Computed values

At the revPBE level, Mn₂Ta [P6₃/mmc] shows a volume of 13.4 Å³ per atom. In the lab, it shows a volume of 13.26 Å³/atom (diffraction).